{"formula": "GaTe (gallium telluride)", "case": "two-dimensional (2D) nanosheet", "xc": "PBE+D3", "remark": "without LO-TO splitting", "highest Γ-point phonon frequency [cm-1]": 284}
{"formula": "monoclinic Fe2PtPdNi8", "sg": "#6", "xc": "PBE", "formation energy from the elements [eV/atom]": -0.06}
{"formula": "tetragonal Sr2TiSnO6", "sg": "#87", "xc": "PBE", "cell parameter a [angstrom]": 5.647, "c [angstrom]": 8.107, "ρ_calc [g/cm³]": 5.624, "mean nearest-neighbour distance [angstrom]": 2.114}
{"formula": "CdAs2O6", "sg": "P-31m", "case": "+0.75% biaxial strain in the (0001) plane", "xc": "LDA", "mean atomic volume [Å^3/atom]": 11.1, "observed": "unstrained CdAs2O6 (P-31m): volume = 10.91 Å³/atom (293 K, diffraction)"}